Calculated properties

Q: What does rVV10 give for gamma-nitrogen?
A: The calculated band gap is 6.60 eV.
In experiments on N2 (Pa-3), the optical gap is 8.5 eV (film, 6 K, VUV absorption).

Q: What does LDA give for RbNiPF6 (P3)?
A: The calculated band gap is 0.57 eV.

Q: What does HSE06 give for Rb3KH4 (Cmmm)?
A: The calculated band gap is 3.90 eV.

Task: estimate the EV93 result for LaAlF6 (Fm-3m).
Answer: calculated band gap 6.31 eV

Q: What does PBEsol+D3(BJ) give for SrBi2O6 (P-31m)?
A: The calculated band gap is 1.34 eV.
Measurements on it find an optical gap of 2.0 eV (diffuse reflectance).

Q: What does PBEsol give for LaYNb2O8 (I-4)?
A: The calculated band gap is 3.95 eV.

Task: estimate the LDA result for K3H3BrCl2I3 (P1).
Answer: calculated band gap 3.77 eV

Task: estimate the r2SCAN result for Mg2Si2P3Sb (C2).
Answer: calculated band gap 1.29 eV

Q: What does HSE06 give for CsKAuP (P21/m)?
A: The calculated band gap is 1.38 eV.

Q: What does HISS give for Mo5CuAl2 (P-4m2)?
A: The calculated band gap is 0.00 eV.

Q: What does vdW-DF-cx give for Cs2LaBiTe4 (P2/m)?
A: The calculated band gap is 1.46 eV.

Q: What does HSE06 give for Ba2TeI2 (R-3m)?
A: The calculated band gap is 3.42 eV.

Q: What does evGW0@r2SCAN give for half-Heusler TiPtGe?
A: The calculated band gap is 1.37 eV.

Task: estimate the rev-vdW-DF2 result for SnPtS2Se2 (Imm2).
Answer: calculated band gap 0.40 eV

Q: What does HSE12+SOC give for dihafnium sulfide (Hf2S) (P-3m1)?
A: The calculated band gap is 0.00 eV.

Q: What does PBEsol give for ZnTe (P6422) (-0.8% uniaxial strain along [1-100])?
A: The calculated band gap is 0.53 eV.
Experimentally, unstrained ZnTe (cubic, F-43m) has a band gap of 2.26 eV (300 K).

Task: estimate the PBEsol+DMFT result for MgTaCo2 (P4/mmm) (+1.6% biaxial strain in the (001) plane, other dimensions held).
Answer: calculated band gap 0.00 eV

Task: estimate the rev-vdW-DF2 result for Zr3Ti3CuSe2 (P-62m).
Answer: calculated band gap 0.00 eV

Task: estimate the HSE06 result for Mg3Zn2Te5 (I-4m2) (on the lattice of Cd3Zn2Te5).
Answer: calculated band gap 2.48 eV

Task: estimate the HSE06 result for tin dioxide (SnO2) (Pmn21).
Answer: calculated band gap 2.48 eV
Measurements on SnO2 (P42/mnm) find a band gap of 3.54 eV.

Task: estimate the r2SCAN result for Ru2CoAl4 (R-3m) (-1% uniaxial strain along [11-20]).
Answer: calculated band gap 0.00 eV

Task: estimate the WC result for La5YO9 (P31m).
Answer: calculated band gap 3.81 eV

Q: What does HLE17 give for Ga2B6N5P3 (P3m1) (on the lattice of Al2B6N5P3)?
A: The calculated band gap is 0.99 eV.

Task: estimate the GW (G0W0@PBE) result for germanium disulfide (GeS2) (I-42d) (at 6 GPa).
Answer: calculated band gap 3.05 eV
When GeS2 (amorphous) at ambient pressure is measured, the optical gap is 3.15 eV.

Q: What does PBEsol give for PtMnSe4 (P2/m) (remark: not the ground state)?
A: The calculated band gap is 0.00 eV.

Task: estimate the DSH result for CuAlS2 (P63/mmc).
Answer: calculated band gap 2.97 eV
When CuAlS2 (chalcopyrite) is measured, the band gap is 3.5 eV (approximate).

Task: estimate the SCAN0 result for Mg4ZnS3Se2 (R3m).
Answer: calculated band gap 4.27 eV

Task: estimate the r2SCAN result for delta-AuSn (P63/mmc) (+3% uniaxial strain along [1-100], other dimensions held).
Answer: calculated band gap 0.00 eV
When unstrained AuSn (B8_1, P63/mmc) is measured, the band gap is 0 eV (a metal, no gap).

Task: estimate the HSE06 result for Ag2ZnSiTe4 (I-42m).
Answer: calculated band gap 0.92 eV

Q: What does GLLB-SC give for zinc silicon nitride (ZnSiN2) (I-42d) (+0.5% biaxial strain in the (001) plane)?
A: The calculated band gap is 5.02 eV.

Task: estimate the LDA result for LaPd2Al (R-3m).
Answer: calculated band gap 0.00 eV

Q: What does r2SCAN+D4 give for GaAl3Sb4 (Pmm2)?
A: The calculated band gap is 1.09 eV.